{"compound": "triclinic LaSc(BO₃)₂", "space_group": "No. 2", "method": "DFT (r2SCAN)", "computed VBM–CBM gap [eV]": 5.22}
{"compound": "LiAlGeSiN4", "space_group": "Pc", "method": "DFT (r2SCAN)", "computed VBM–CBM gap [eV]": 4.17}
{"compound": "rhombohedral Hf₂GeSeS₄", "space_group": "No. 160", "system": "start: r²SCAN", "method": "GW (G0W0@r²SCAN)", "computed VBM–CBM gap [eV]": 1.50}
{"compound": "tetragonal LiIn₂GaAs₂Te₂", "space_group": "No. 115", "method": "r²SCAN+rVV10", "computed VBM–CBM gap [eV]": 0.84}
{"compound": "hexagonal mercury tungsten selenide HgWSe₂", "space_group": "No. 194", "method": "hybrid DFT (HSE06)", "computed VBM–CBM gap [eV]": 0.72}
{"compound": "orthorhombic InSbSe₃", "space_group": "No. 62", "method": "r²SCAN+rVV10", "computed VBM–CBM gap [eV]": 1.27, "lab value": "band gap 0.92 eV (optical measurement)"}
{"compound": "triclinic Zn₃₀OTe₂₄S₅", "space_group": "No. 1", "method": "HSEsol", "computed VBM–CBM gap [eV]": 1.48}
{"compound": "monoclinic Hf₂CI₂", "space_group": "No. 11", "method": "hybrid DFT (HSE06)", "computed VBM–CBM gap [eV]": 0.00}
{"compound": "triclinic VMoAs₂₂Te₁₂Se₂₄", "space_group": "No. 1", "method": "hybrid DFT (HSE06)", "computed VBM–CBM gap [eV]": 0.72}
{"compound": "orthorhombic Na₂CaGeO₄", "space_group": "No. 31", "method": "hybrid DFT (HSE06)", "computed VBM–CBM gap [eV]": 4.97}
{"compound": "orthorhombic magnesium cobalt aluminum oxide MgCoAlO₄", "space_group": "No. 74", "method": "hybrid DFT (HSE06)", "computed VBM–CBM gap [eV]": 4.29}
{"compound": "monoclinic CaMgAlPN₄", "space_group": "No. 7", "method": "DFT (r2SCAN)", "computed VBM–CBM gap [eV]": 3.58}